When lutetium oxychloride [P4/nmm] is calculated with hybrid DFT (HSE06), the volume is 18.8 Å^3/atom.
We ran DFT (LDA) on BaZnAl [P-6m2] and found that its volume is 27.5 Å^3/atom.
When PbBr2 [P-3m1] is calculated with HSEsol, the volume is 36.6 Å^3/atom. Measurements on PbBr2 (Pnma) find a volume of 30.34 Å³/atom (diffraction).
We ran DFT (r2SCAN) on Ti₂Rh₇Al₄ [R-3m] and found that its volume is 13.7 Å^3/atom.
We ran DFT (r2SCAN) on Na2GaBO4 [Pc] and found that its volume is 10.7 Å^3/atom.
When Sc₂CO [I4₁/amd] is calculated with DFT (r2SCAN), the volume is 11.9 Å^3/atom.
We ran DFT (r2SCAN) on ScZrTi₂As₂ [I4mm] and found that its volume is 17.7 Å^3/atom.
We ran DFT (r2SCAN) on Na₄Rh₈Sn₃ [Pm-3m] (non-spin-polarized) and found that its volume is 17.3 Å^3/atom.
We ran r2SCAN+rVV10 on OsSBr₇ [Cm] and found that its volume is 30.4 Å^3/atom.
When alpha-Sr₂VO₄ [I4/mmm] is calculated with r2SCAN+U, the volume is 13.4 Å^3/atom. In the lab, it shows a volume of 13.22 Å³/atom (diffraction).
When ilmenite-type cadmium metagermanate is calculated with DFT-PBE, the volume is 11.8 Å^3/atom. In the lab, CdGeO3 (C2/c) shows a volume of 12.98 Å³/atom (diffraction).
When Mn₂CrSbO₆ [P2₁/c] is calculated with r2SCAN+U, the volume is 10.6 Å^3/atom. When it is measured, the volume is 10.63 Å³/atom (300 K, diffraction).
When LiCuFe₂Se₄ [P-42m] is calculated with DFT (r2SCAN), the volume is 22.6 Å^3/atom.
We ran DFT-PBE on Ti₅PdSb₂ [I4/mcm] and found that its volume is 18.0 Å^3/atom.
When P₂Se₂S [Cmc2₁] is calculated with HSE06+D3, the volume is 24.4 Å^3/atom.
We ran DFT (r2SCAN) on CdMnCr4Se8 [F-43m] and found that its volume is 22.1 Å^3/atom.
We ran r2SCAN+U+rVV10 on ZnMoCl₄ [Cm] and found that its volume is 25.4 Å^3/atom.
When NaRhGe [I-42m] is calculated with DFT (r2SCAN), the volume is 18.7 Å^3/atom.
When NaCaVF₅ [C2/m] is calculated with DFT (r2SCAN), the volume is 13.9 Å^3/atom.
When Cs₂K₃AgAs₂ [R3m] is calculated with r2SCAN+rVV10, the volume is 34.3 Å^3/atom.
We ran DFT (r2SCAN) on Hf₂Al₃C₄ [R-3m] and found that its volume is 11.7 Å^3/atom.
When YMnAs₂ [R-3m] is calculated with DFT (r2SCAN), the volume is 21.2 Å^3/atom.
When ordered Mg₀.₅Cd₀.₅Se [Pna2₁] is calculated with DFT (r2SCAN), the volume is 27.5 Å^3/atom.
We ran r2SCAN+rVV10 on Rb₃SbBrCl₅ [P1] (non-spin-polarized) and found that its volume is 34.5 Å^3/atom.
When Rb₂MnBr₄ [I4/mmm] is calculated with r2SCAN+U, the volume is 35.0 Å^3/atom.
We ran DFT (r2SCAN) on Hf₂Si₂AsTe [P4/nmm] (non-spin-polarized) and found that its volume is 19.1 Å^3/atom.
We ran r2SCAN+rVV10 on CsMgSbAs [I4/mmm] and found that its volume is 33.5 Å^3/atom.
We ran r2SCAN+rVV10 on Tl₃CdF₅ [C2/m] and found that its volume is 19.2 Å^3/atom.
We ran r2SCAN+rVV10 on ordered Ba₀.₄Sr₀.₆O [I4/mmm] and found that its volume is 18.7 Å^3/atom.
We ran HSE06+D3 on NaAuCl₂ [C2/m] and found that its volume is 24.8 Å^3/atom.
When CaY2H4 [P-3m1] is calculated with DFT (r2SCAN), the volume is 15.7 Å^3/atom.
When Th₂CCl₂ [P-3m1] is calculated with r2SCAN+rVV10, the volume is 24.2 Å^3/atom.